First-principles data

According to PBEsol, Al6Sn5 (space group #167) has a mean atomic volume of 25 Å³ per atom.
According to r²SCAN+SOC, Sr4As2N (space group #139) has a mean atomic volume of 28 Å³ per atom.
At the r²SCAN level, SrCuTeF (space group #129) (+1.2% uniaxial strain parallel to [100]) shows a mean atomic volume of 21 Å³ per atom.
At the HSE06 level, PdSn (space group #198) shows a mean atomic volume of 19 Å³ per atom. Experimentally, PdSn (Pnma) has a volume of 18.74 Å³/atom (diffraction).
According to vdW-DF3-opt1, Zn3S2Se (space group #44) has a mean atomic volume of 20 Å³ per atom.
At the HISS level, TaAs (space group I41md) (+1.5% uniaxial strain along [001]) shows a mean atomic volume of 17 Å³ per atom.
According to PBEsol, NaGaGeS4 (space group #82) has a mean atomic volume of 24 Å³ per atom.
According to r²SCAN, CsRbAgSb (space group Ama2) has a mean atomic volume of 40 Å³ per atom.
According to PBEsol, Sc2HfInC (space group #123) (+1.5% uniaxial strain parallel to [110]) has a mean atomic volume of 18 Å³ per atom.
According to r²SCAN, LuGaSe2 (space group #166) has a mean atomic volume of 26 Å³ per atom.
According to PBEsol, Ge2MnTe4 (space group #12) has a mean atomic volume of 26 Å³ per atom.
According to r²SCAN, InGaB2N4 (space group #38) (+2.4% uniaxial strain parallel to [010]) has a mean atomic volume of 9 Å³ per atom.
According to GAM, In3AlAs2Sb2 (space group #156) (+1% uniaxial strain parallel to [0001]) has a mean atomic volume of 33 Å³ per atom.
At the SOGGA level, GdAsO4 (space group I41/amd) shows a mean atomic volume of 13 Å³ per atom.
At the PBEsol level, Sc4In3N7 (space group #160) shows a mean atomic volume of 12 Å³ per atom.
At the PET-OMat-S (machine-learned potential) level, Sc3Zr (space group #123) shows a mean atomic volume of 24 Å³ per atom.
At the LDA level, Ti2AlN (space group P63/mmc) (+1% biaxial strain in the (0001) plane) shows a mean atomic volume of 13 Å³ per atom.
According to PET-OMat-S (machine-learned potential), Ta3Nb4 (space group #139) (+0.75% isotropic strain within the (110) plane) has a mean atomic volume of 18 Å³ per atom.
According to LAK, IrAsTe (space group #198) has a mean atomic volume of 21 Å³ per atom.
At the r²SCAN level, CdHg4Se3Te2 (space group Imm2) (+0.8% biaxial strain in the (001) plane) shows a mean atomic volume of 32 Å³ per atom.
At the PET-OMAD-S (machine-learned potential) level, KGaAsH (space group #156) shows a mean atomic volume of 21 Å³ per atom.
According to MS0, FeSi (space group #221) (-1% isotropic strain within the (111) plane) has a mean atomic volume of 10 Å³ per atom.
At the MS1 level, AlNb2C2 (space group #71) shows a mean atomic volume of 12 Å³ per atom.
According to LDA, MgNi3Sc4 (space group #229) has a mean atomic volume of 16 Å³ per atom.
At the PBEsol level, ScPSe3 (space group P21/m) shows a mean atomic volume of 22 Å³ per atom.
According to PET-MAD-S 1.6 (machine-learned potential), ordered CdS0.5Se0.5 (space group #122) has a mean atomic volume of 27 Å³ per atom.
According to r²SCAN, Ti2TaW5 (space group #12) (+1.5% isotropic strain within the (001) plane) has a mean atomic volume of 16 Å³ per atom.
At the r²SCAN level, BaCu2P2 (space group I4/mmm) shows a mean atomic volume of 19 Å³ per atom.
At the PBEsol level, Hg5S2SeTe2 (space group #160) shows a mean atomic volume of 30 Å³ per atom.
At the rev-vdW-DF2 level, LaBr3 (space group Cmcm) shows a mean atomic volume of 31 Å³ per atom. In the lab, LaBr3 (P63/m) shows a volume of 30.98 Å³/atom (diffraction).
At the HSE06 level, PtPd2Cu (space group #65) shows a mean atomic volume of 14 Å³ per atom.
At the PBEsol level, Zn3CdSSe2Te (space group #1) shows a mean atomic volume of 24 Å³ per atom.